DFT results

When rhombohedral GeMg2O6Ti (R3, no. 146) (pressure: 20 GPa) is calculated with PET-OMat-S (machine-learned potential), the mean atomic volume is 9.3 Å^3/atom. We ran SevenNet-0 (machine-learned potential) on cubic AgCrF6Rb2 (Fm-3m, no. 225) (-3% strain applied along the [110] axis) and found that its mean atomic volume is 17.0 Å^3/atom. We ran PBEsol on orthorhombic ordered W0.5Mo0.5N (Imm2, no. 44) and found that its mean atomic volume is 10.1 Å^3/atom. We ran optB88-vdW on tetragonal AlNbO4 (P-4m2, no. 115) (pressure: 4 GPa) and found that its mean atomic volume is 9.8 Å^3/atom. When rhombohedral Al7Hg6Ni6Pd7 (R-3, no. 148) is calculated with PBE, the mean atomic volume is 15.4 Å^3/atom. We ran MEAM (force field) on orthorhombic CoMnNi2 (Pmmm, no. 47) (-0.8% (001) biaxial strain) (remark: not the ground state) and found that its mean atomic volume is 11.2 Å^3/atom. When triclinic Ba4Hf3S12Zr (P-1, no. 2) (-1% strain applied along the [001] axis) is calculated with PET-OMat-S+D3(BJ) (machine-learned potential), the mean atomic volume is 24.2 Å^3/atom. We ran rev-vdW-DF2 on orthorhombic ordered NiGe0.5Si0.5 (Pmc21, no. 26) (+2.4% (001) biaxial strain) and found that its mean atomic volume is 13.3 Å^3/atom. When tetragonal ordered In0.75Ga0.25Se (I422, no. 97) (pressure: 0.5 GPa) is calculated with r2SCAN, the mean atomic volume is 26.7 Å^3/atom. We ran PBE on trigonal C2NbSi (P3m1, no. 156) and found that its mean atomic volume is 12.4 Å^3/atom. When NiAl (C2/m) is calculated with PBEsol, the mean atomic volume is 12.2 Å^3/atom. Measurements on NiAl (Pm-3m) find a volume of 11.96 Å³/atom (diffraction). When monoclinic Al2GeN4Zn (Pm, no. 6) is calculated with PBEsol, the mean atomic volume is 10.9 Å^3/atom.